Compound & Symmetry & Method & Result & measured \\
\hline
In₂Ga₆As₆BiP & Imm2 & PET-MAD-S 1.6 (machine-learned potential) & mean atomic volume 24.9 Å^3/atom & - \\
Fe3Sn & P63/mmc & DFT-PBEsol & magnetic moment 1.68 μ_B/atom & saturation moment per atom = 1.7 μB (single crystal, 2 K, SQUID magnetometry) \\